DFT results

With r²SCAN, we obtain for ZnPr2Sb4 [P-4m2, #115] a minimum over directions of the r2SCAN phonon-limited resistivity ρ at 300 K of 24.22 μΩ cm.
Calculations on CdCa2Sb2 [Pnma, #62] with HSE06+D3 yield a net spin moment of 0.00 μB/atom.
Calculations on ZrV2O7 [Pa-3] with HSE yield a highest Γ-point phonon frequency without LO–TO splitting (HSE06) of 1071 cm⁻¹, an IR intensity of the strongest mode (HSE06) of 10822 km/mol per formula unit, a HSE06 total integrated infrared absorption intensity per unit volume of 117.63 km/mol per Å³, a HSE06-calculated ratio of the strongest infrared line's strength to the summed strength of all lines of 52 % and a frequency ω of the mode with the highest IR intensity at the HSE06 level of 800 cm⁻¹. When it is measured, the highest zone-centre phonon is 1023 cm⁻¹ (powder, 295 K, Raman).
Calculations on half-Heusler SnPdTi [F-43m, #216] with HSE yield a calculated direct band gap of 1.68 eV, a calculated fundamental gap including spin–orbit effects of 0.72 eV, a crystal density of 7.81 g/cm³ and a ΔE vs. competing phases of -64 meV atom⁻¹.
Calculations on La4Pb2ICl2 [P-3m1, #164] with r²SCAN yield a λ⟨ω²⟩ (r2SCAN) of 33 meV² and an α²F-weighted log-average phonon energy from r2SCAN of 8.9 meV.
With r²SCAN, we obtain for ordered Hf0.5Ti2.5C2 [Cm, #8] a net spin moment of 0.00 μB/atom.
Calculations on Zr4MgN5 [I4/m, #87] with isotropic Eliashberg theory in r2SCAN yield an isotropic Eliashberg T_c (r2SCAN) of 2.7 K.
Calculations on α-manganese(II) molybdate with r2SCAN+U with independent particles and r2SCAN+U's gap yield a variation of the optical absorption onset with polarisation of 0.22 eV, an IPA optical dielectric constant of 4.63, an α at λ = 589 nm of 0.00 per μm and a theoretical maximum solar cell efficiency for a film 50 nm thick of 4.0 %.
With r2SCAN+rVV10, we obtain for FeCu2I4 [I-42m, #121] a phonon MFP at 50% of cumulative κ_L at 300 K from the Boltzmann transport equation with r2SCAN of 42.8 nm and a four-phonon scattering rate of heat-carrying phonons normalized to their total rate at 300 K (Boltzmann equation, r2SCAN functional) of 24.1 %.
Calculations on the perovskite CrMn2SbO6(100) surface with r2SCAN+U yield a surface energy σ of 1.32 J m-2.
Calculations on Ga2Ca2O5 [Ima2, #46] with r²SCAN yield a static dielectric constant of 13.5.
Calculations on tungsten(IV) telluride [R3m, #160] with strained cells' stresses (r2SCAN+rVV10) yield a P-wave modulus (AMSET input) of 78 GPa.
With r²SCAN, we obtain for Nb3AsTe3 [P63/m, #176] a formation energy per atom of -0.64 eV/atom.
With r²SCAN, we obtain for Ni9Y2Gd [R-3m, #166] a crystal density of 8.44 g/cm³, a ΔE vs. competing phases of 1 meV atom⁻¹, a cohesive energy of the solid of 4.85 eV/atom and an electronic DOS g(E_F) of 0.73 per eV per atom.
With Eliashberg theory (on r2SCAN's linear response, with PBEsol's spin-orbit correction), we obtain for Ba2Tl [I4/mmm] an electron–phonon coupling constant times mean square phonon energy of 15.6 meV² and a logarithmic average phonon frequency ω_log in r2SCAN, including any spin-orbit correction of 4.7 meV.
With r²SCAN, we obtain for YHfN2 [R-3m] a volume of 12.9 Å^3/atom.
Calculations on the (21-30) surface of Ta2Ni3Si [P63/mmc] with r²SCAN yield an electron work function of 4.39 eV.
With HSE, we obtain for MoY6O12 [R-3, #148] a calculated electronic band gap of 3.62 eV.
Calculations on Al2BiS4 [P4/nnc, #126] with HSE yield a HSE06 Fermi surface complexity factor for electrons of 1.5, a HSE06 electron effective mass along the lightest direction of 2.55 m_e, a largest principal electron effective mass (HSE06) of 3.06 m_e, a smallest HSE06-calculated vertical energy difference between the electron band and the next band near the CB edge of 0.00 eV, an assured n-type complexity factor calculated with the HSE06 hybrid functional of 1.5 and an assured electron density-of-states effective mass (HSE06) of 3.79 m_e.
Calculations on RuZnLaSrO6 [Pc, #7] with r²SCAN yield a volume of 12.4 Å^3/atom.
Calculations on the SnTiS2(01-18) surface [R-3m, #166] with r²SCAN yield a surface energy σ of 0.39 J m-2.
Calculations on Bi2In5Te [Fmm2, #42] with r2SCAN, with independent particles yield a 193 nm k value of the film of 1.94 and a film refractive index at 193 nm of 0.70.
With r2SCAN+D4, we obtain for γ-gallium monoselenide [R3m, #160] a calculated direct band gap of 1.47 eV. In experiments on it, the band gap is 2.0 eV.
Calculations on MgTl2Cl4 [I4/mmm, #139] with r²SCAN yield a shear modulus G of 8 GPa and a Young modulus of 21 GPa.
Calculations on Cs2SiH6 [Fm-3m, #225] with r²SCAN yield an electron effective mass m* of 0.45 m_e.
With r2SCAN with the gap of HSE06, with independent particles, we obtain for orthorhombic Cu2BaS2 a 193 nm k value of the film of 1.19 and a film refractive index at 193 nm of 2.22.
Calculations on BeCu2GeS4 [I-42m, #121] with HSE yield an ε_∞ of 6.40, a minimum optical phonon frequency at q = 0 of 102 cm⁻¹ and a highest zone-centre phonon wavenumber with the longitudinal-optical (LO) correction of 578 cm⁻¹.
Calculations on gallium germanium telluride [R-3m, #166] with r2SCAN+D4 yield a shear modulus G of 21 GPa and a Young modulus of 52 GPa.
Calculations on CdGa4As4S [R3m] with r2SCAN+rVV10 yield an a-axis lattice thermal conductivity at 300 K (r2SCAN, phonon BTE) of 18.92 W m-1 K-1, a phonon thermal conductivity along b at 300 K from r²SCAN Boltzmann transport calculations of 18.92 W m-1 K-1, a κ_L along c at 300 K (r2SCAN-BTE) of 9.01 W m-1 K-1, a phonon MFP at 50% of cumulative κ_L at 300 K from the Boltzmann transport equation with r2SCAN of 86.8 nm, a direction-averaged phonon thermal conductivity of the isotopically pure crystal at 300 K from the Boltzmann transport equation with r2SCAN of 15.98 W m-1 K-1 and a four-phonon scattering rate of heat-carrying phonons normalized to their total rate at 300 K (Boltzmann equation, r2SCAN functional) of 14.0 %.
Calculations on MnTiSe4 [P2/m] with HSE yield a calculated electronic band gap of 0.00 eV.
Calculations on HgAgTeCl [Pbam, #55] with r2SCAN+rVV10 yield a net spin moment of 0.00 μB/atom.
Calculations on chalcopyrite BeGeAs2 (temperature: 300, grain: 20, mass of: Be, mass: 200.0) with Boltzmann equation in the hybrid HSE06, with Be's mass set to 200 yield a wave-like tunneling fraction of κ_L at 300 K from the HSE06 Boltzmann transport equation with one element's atomic mass altered of 0.46 %, a relative contribution of four-phonon processes to the scattering of heat-carrying modes at 300 K, from the HSE06 Boltzmann transport equation with the atomic mass of one element modified of 6.6 %, a 50% heat accumulation mean free path Λ_50 at 300 K from the Boltzmann transport equation (HSE06, mass substitution on one element) of 688.8 nm, a κ_lat(300 K) along the a axis from the BTE with HSE06 force constants and mass substitution on one element of 24.87 W m-1 K-1, a lattice thermal conductivity along the b axis at 300 K from the Boltzmann transport equation in HSE06 with the atomic mass of one element changed of 24.87 W m-1 K-1 and a HSE06 phonon thermal conductivity in the c direction at 300 K from the Boltzmann transport equation with the mass of one atomic species changed of 25.53 W m-1 K-1.